Simulation summary

crystal  symmetry  system  functional  remark  result  experiment
L12 PtAu3  -  neutral Au on the Pt site, Pt-rich case, periodic cell with 32 atoms  GGA-PBEsol  doubtful  formation energy -0.4 eV  -
ScAl5N6  R3, #146  neutral N-site vacancy (site 2 of 4), 24-site supercell  mBJ  -  net spin moment of the cell 1 μB; largest spin moment on one atom 0.306 μB  -
InAlAsSb  R3m, #160  (11-20)-oriented surface, t_film = 4.4 Å  GGA-PBEsol  -  theoretical smallest direct gap 1.602 eV  -
In3NPAs  P3m1  (11-20) surface, 7.9 Å film  DFT-LDA  -  theoretical band gap 0.6 eV  -
diaspore-type HGaO2  -  (010)-oriented surface, t_film = 4.5 Å  HSE06@PBE  -  electron affinity 5.3 eV  -
Mn2CdSi  P4/mmm  (110) surface, 5.8 Å film  GGA-PBEsol  -  surface energy 1.6 J/m2  -
boron monophosphide (BP)  R3m, #160  Si on the P site, on 1 of 25 sublattice sites  GGA-PBEsol  -  theoretical widest gap near the Fermi level 0.450 eV; theoretical gap between filled and empty levels 0.000 eV  undoped BP (adamantine, F-43m): band gap = 2.0 eV (300 K)
Zr4H7O  P-43m  Nb substituting for Zr, 1 in 8  GGA-PBE  -  lattice constant a 4.842 Å; mean distance from the doped site to its 8 nearest neighbours 2.035 Å; change in volume per atom -1.702 %  -
HCaOCl  P63mc, #186  P on the O site, doped with 25% phosphorus  HSE06+D3(BJ)  -  theoretical gap between filled and empty levels 0.000 eV  -
WSSe  P-3m1  sheet, 1 layer  PBE+D3(BJ)  -  theoretical band gap 1.8 eV  WSSe (P3m1): optical gap = 1.9 eV (film, 1 layer, 0 K, photoluminescence)
In3GaAsP3  Pm, #6  -  MACE-MPA-0+D3(BJ) (machine-learned potential)  -  transverse speed of sound in a polycrystal 2.432 km/s; elastic Debye temperature 276.8 K  -
HfZrTi6N8  P2/m, #10  -  optB88-vdW  -  formation energy -1.9 eV/atom  -
CuAl3  Pm-3m, #221  (111)-oriented surface, t_film = 6.7 Å  SevenNet-0 (machine-learned potential)  -  surface energy 0.5 J/m2  -
Pt6STe5  Cm, #8  (010)-oriented surface, t_film = 5.8 Å  GGA-PBE  doubtful  work function 4.6 eV  -
ordered CsBr0.5I0.5  P4/mmm, #123  -  revPBE  -  theoretical band gap 3.7 eV  -
SiGe3H  -  sheet, with Br for the outermost H  DFT-LDA  -  ionization potential 5.5 eV  -